We ran DFT (PBE) on Ta₆NbNi₆C₈ in P6/m, No. 175 and found that its mean atomic volume is 11 Å^3/atom.
Measurements on ZrO2 (P21/c) find a volume of 11.70 Å³/atom (diffraction). We ran DFT (PBEsol) on monoclinic ZrO₂ in P2₁/c, No. 14 and found that its mean atomic volume is 12 Å^3/atom.
In experiments on Al8C3N4 (R-3m) at ambient pressure, the volume is 10.93 Å³/atom (diffraction). We ran MACE-MPA-0 (machine-learned potential) on Al₈C₃N₄ in R-3m, No. 166 (at 2.5 GPa) and found that its mean atomic volume is 11 Å^3/atom.
Experiment gives NaNbO2 (P63/mmc) a volume of 11.01 Å³/atom (diffraction). We ran optB88-vdW on NaNbO2 in P63/mmc and found that its mean atomic volume is 11 Å^3/atom.
We ran MACE-MPA-0+D3(BJ) (machine-learned potential) on ordered In₀.₂₅Ga₀.₇₅Te in P3m1, No. 156 and found that its mean atomic volume is 31 Å^3/atom.
We ran DFT (PBE) on SrPtAs in P6₃/mmc, No. 194 (uniaxial strain ε = -3.6% along [1-100]) and found that its mean atomic volume is 24 Å^3/atom.
We ran r2SCAN meta-GGA on ordered W₀.₁₂₅Mo₀.₈₇₅N in P3m1, No. 156 ((0001)-plane biaxial strain: +0.5%) and found that its mean atomic volume is 10 Å^3/atom.
When VTaNbO6 in C2/m is calculated with SevenNet-0 (machine-learned potential), the mean atomic volume is 12 Å^3/atom.